Q: What does RPA@r2SCAN give for intermetallic TiVGaAl in Pmmm, no. 47?
A: The ΔEf is -0.36 eV/atom.

Q: What does HSE give for Sr3GeO in Pm-3m, no. 221 (at the lattice parameters of Ca3GeO) (remark: without LO-TO splitting)?
A: The highest optical phonon frequency at Γ is 402 1/cm.

Q: What does HSE give for the manganese germanide Mn2Ge in P63/mmc, no. 194 (under biaxial strain of +1% in the (0001) plane)?
A: The magnetic moment per atom is 2.79 μB per atom.

Q: What does GGA-PBEsol give for Cs2RbBr3F6 in C2/m?
A: The orientationally averaged electronic relative permittivity εr,∞ is 2.195 and the isotropically averaged refractive index n(λ → ∞) is 1.482.

Task: estimate the r2SCAN-L result for AgTi4 in I4/mmm.
Answer: mean density of states in a window of roughly ±0.2 eV centred on EF 1.299 states/eV per atom

Task: estimate the PET-OMat-S (machine-learned potential) result for intermetallic TaWPd6 in Cmmm, no. 65.
Answer: shear modulus (VRH average) 79.51 GPa, VRH-averaged elastic modulus E 211.7 GPa, largest normal-mode wavenumber at the simulation cell's Brillouin-zone center 225.1 1/cm, formation energy referenced to the I4/mmm phases of TaPd3 and WPd3 0.856 meV atom⁻¹, VRH Poisson's ratio 0.331 and aggregate compressional wave velocity VP 4.813 km/s

Task: estimate the PET-OMat-S (machine-learned potential) result for intermetallic CaAu2Sn2 in P21/m, no. 11.
Answer: shear modulus (VRH average) 13.66 GPa, VRH-averaged elastic modulus E 38.19 GPa, VRH Poisson's ratio 0.398, aggregate compressional wave velocity VP 3.020 km/s, polycrystalline shear wave velocity 1.245 km/s and Debye temperature derived from elastic moduli 142.9 K

Measurements on unstrained BN (P63/mmc) find a volume of 9.04 Å³/atom (diffraction).
Task: estimate the GFN1-xTB (tight binding) result for hexagonal BN (uniaxial strain ∥ [1-100]: +1.5%).
Answer: mean atomic volume 9.4 Å³/atom

Q: What does TM give for HfAsP in P4/nmm, no. 129?
A: The mean density of states in a window of roughly ±0.2 eV centred on EF is 0.346 states/eV per atom.

Q: What does MACE-MPA-0 (machine-learned potential) give for CdInGaSe2Te2 in C2 (-2.4% uniaxial strain along [001])?
A: The strain energy Es is 1.375 meV atom⁻¹ and the σ (uniaxial, tension positive) is -0.554 GPa.

Q: What does rVV10 give for Mo3SSe5 in P3m1, no. 156 (remark: without LO-TO splitting)?
A: The highest optical phonon frequency at Γ is 352 1/cm.

Q: What does HSE give for the copper nickel aluminum phosphide CuNi4AlP in P4/mmm, no. 123?
A: The mean density of states in a window of roughly ±0.2 eV centred on EF is 0.334 states/eV per atom.

Task: estimate the HISS result for the francium osmium fluoride FrOsF6 in R-3, no. 148.
Answer: compression modulus 6 GPa

Task: estimate the GGA-PBEsol result for AlB2-type ScB2 in P6/mmm, no. 191 (under biaxial strain of +1.6% in the (0001) plane).
Answer: mean density of states in a window of roughly ±0.2 eV centred on EF 0.304 states/eV per atom, average Fermi velocity 6.045 10⁵ m/s, strain energy Es 8.076 meV atom⁻¹ and mean in-plane normal stress in the tension-positive convention 8.144 GPa

Task: estimate the r2SCAN+D3(BJ) result for SrZn2GeSi in I4mm, no. 107.
Answer: mean density of states in a window of roughly ±0.2 eV centred on EF 0.166 states/eV per atom

Task: estimate the r²SCAN result for intermetallic V3Re5 in P4/mmm, no. 123.
Answer: density 16.02 g/cc, average nearest-neighbor distance 2.613 Å, lattice constant a 3.036 Å, c 12.19 Å and mean Re-site bond distance (CN = 8) 2.644 Å

Q: What does GFN1-xTB (tight binding) give for Pb5Se3Te2 in Immm, no. 71 (at a pressure of 2 GPa) (remark: without LO-TO splitting)?
A: The highest optical phonon frequency at Γ is 188 1/cm.

Task: estimate the HSE06+D3(BJ) result for Lu3ScC2F4 in Cm.
Answer: compression modulus 65 GPa

When unstrained CdGeAs2 (I-42d) is measured, the band gap is 0.57 eV.
Task: estimate the B1WC result for chalcopyrite CdGeAs2 (under uniaxial strain of +3% in the [110] direction, other dimensions fixed) (remark: doubtful).
Answer: computed band gap Eg 0.40 eV

Q: What does r²SCAN give for YCuSn in P4/nmm?
A: The computed band gap Eg is 0.00 eV.

Task: estimate the MS2 result for the magnesium bismuth oxide Mg2Bi2O7 in C2/m, no. 12 (at the lattice parameters of Mg2V2O7).
Answer: computed smallest valence-to-conduction band gap at the same k-point 0.865 eV

Task: estimate the AM05 result for Ge3Pb11 in R3m, no. 160.
Answer: mean density of states in a window of roughly ±0.4 eV centred on EF 0.303 states/eV per atom

Q: What does r²SCAN give for the magnesium cadmium sulfide Mg2Cd3S5 in R-3m, no. 166 (under biaxial strain of +1% in the (10-10) plane)?
A: The strain energy Es is 1.837 meV atom⁻¹ and the mean in-plane normal stress in the tension-positive convention is 1.500 GPa.

Task: estimate the AM05 result for the yttrium gold germanide Y2AuGe in Amm2, no. 38.
Answer: ΔEf -0.90 eV/atom